{"formula": "Mn3Nb6O11", "sg": "P-3m1", "xc": "r2SCAN meta-GGA", "V/N [A^3/atom]": 12.2}
{"formula": "gadolinium orthovanadate", "sg": "I4₁/amd", "expt.": "volume 13.86 Å³/atom (293 K, diffraction)", "xc": "r2SCAN+rVV10", "V/N [A^3/atom]": 13.6}
{"formula": "ordered K₀.₅Li₂.₅P", "sg": "R3̄m", "xc": "r2SCAN meta-GGA", "ΔEf [eV/atom]": -0.67}
{"formula": "LaAuSn", "sg": "P63mc", "xc": "r2SCAN meta-GGA", "V/N [A^3/atom]": 27.4}
{"formula": "Ba₂Rh₄GaSb", "sg": "P3̄m1", "xc": "r2SCAN+rVV10", "ΔEf [eV/atom]": -0.53}
{"formula": "Ta2MoRh", "sg": "Fm-3m", "xc": "DFT (PBE)", "ΔEf [eV/atom]": -0.30}
{"formula": "barium monosilicide", "sg": "Cmcm", "expt.": "volume 30.97 Å³/atom (diffraction)", "xc": "r2SCAN+rVV10", "V/N [A^3/atom]": 31.1}
{"formula": "Li₃IrTe₆", "sg": "R3̄m", "xc": "r2SCAN+D4", "total magnetic moment per atom [μ_B/atom]": 0.00}
{"formula": "K₂Zr₂S₅", "sg": "C2/m", "xc": "r2SCAN+rVV10", "V/N [A^3/atom]": 26.5}
{"formula": "MnFe₂TcO₆", "sg": "Pc", "xc": "r2SCAN+U", "calculated density [g/cm^3]": 5.61, "energy relative to competing phases [meV per atom]": 27}
{"formula": "zirconium cobalt trihydride", "sg": "Cmcm", "xc": "r2SCAN+rVV10", "ΔEf [eV/atom]": -0.46}
{"formula": "AgV₂S₄", "sg": "C2/m", "xc": "r2SCAN meta-GGA", "calculated density [g/cm^3]": 4.00, "energy relative to competing phases [meV per atom]": 7, "atomization energy per atom [eV/atom]": 4.35, "density of states at the Fermi level [per eV per atom]": 0.32}
{"formula": "Ta₂Ni₂Os", "sg": "I4/mmm", "xc": "r2SCAN meta-GGA", "compression modulus [GPa]": 270}
{"formula": "Fe₅PdN₄", "sg": "P4̄m2", "xc": "r2SCAN meta-GGA", "largest local moment [μ_B]": 3.06, "saturation magnetisation μ_0M_s [T]": 0.33, "magnitude of the spin polarization at the Fermi level [%]": 15, "E(lowest non-FM order) − E(FM) [meV per magnetic atom]": -116.2}
{"formula": "Mn₃Rh₅Sb₂", "sg": "R3̄m", "xc": "r2SCAN meta-GGA", "V/N [A^3/atom]": 15.2}
{"formula": "Li₅C₃S₂", "sg": "P3̄m1", "xc": "DFT (PBE)", "calculated density [g/cm^3]": 1.40, "energy relative to competing phases [meV per atom]": 111, "atomization energy per atom [eV/atom]": 4.48, "density of states at the Fermi level [per eV per atom]": 0.16}
{"formula": "Mg2VO4", "sg": "I41/amd", "xc": "r2SCAN+U", "ΔEf [eV/atom]": -2.79}
{"formula": "α-LiMgP", "xc": "PBEsol, Reuss's bound at 300 K", "Reuss-averaged bulk modulus at 300 K (PBEsol) [GPa]": 52.4}
{"formula": "spinel Lu₂MgSe₄", "xc": "GW (G0W0 from r2SCAN)", "calculated Eg [eV]": 3.06}
{"formula": "Eu₃Be₃AsP₂", "sg": "P6̄2m", "xc": "r2SCAN+rVV10", "ΔEf [eV/atom]": -0.96}
{"formula": "Cs₂RbTaS₄", "sg": "P2₁/c", "xc": "HSE06 hybrid DFT", "total magnetic moment per atom [μ_B/atom]": 0.00}
{"formula": "ThNiBe", "sg": "Pnma", "xc": "r2SCAN meta-GGA", "total magnetic moment per atom [μ_B/atom]": 0.00}
{"formula": "K₂Pd₃S₄", "sg": "Fmmm", "xc": "HSE06 hybrid DFT", "calculated Eg [eV]": 2.02}
{"formula": "Na3GaTiO5", "sg": "Pna21", "xc": "r2SCANh", "ΔEf [eV/atom]": -2.41}
{"formula": "wurtzite-derived beta-copper(I) gallium oxide", "expt.": "band gap 1.47 eV (powder, diffuse reflectance absorption edge)", "xc": "HSE06 hybrid DFT", "calculated Eg [eV]": 1.56}
{"formula": "ThReOsP2", "sg": "P4/nmm", "xc": "r2SCAN meta-GGA", "V/N [A^3/atom]": 16.9}
{"formula": "NaCuMnSe₂", "sg": "P2₁/m", "xc": "r2SCAN meta-GGA", "total magnetic moment per atom [μ_B/atom]": 0.00}
{"formula": "NbTeI", "sg": "C2/m", "xc": "r2SCAN+rVV10", "total magnetic moment per atom [μ_B/atom]": 0.00}
{"formula": "Li₃Lu₂Cl₉", "sg": "P1", "xc": "r2SCAN+rVV10", "calculated density [g/cm^3]": 3.68, "energy relative to competing phases [meV per atom]": 13, "atomization energy per atom [eV/atom]": 4.24}
{"formula": "SrRe₂Ge₂", "sg": "I4/mmm", "xc": "r2SCAN meta-GGA", "ΔEf [eV/atom]": -0.08}
{"formula": "NiIrTaTe₂", "sg": "Pnma", "xc": "r2SCAN+rVV10", "V/N [A^3/atom]": 20.6}
{"formula": "Cs2ZnBr4", "sg": "Pnma", "xc": "HSE06 with spin-orbit coupling", "calculated Eg [eV]": 5.08}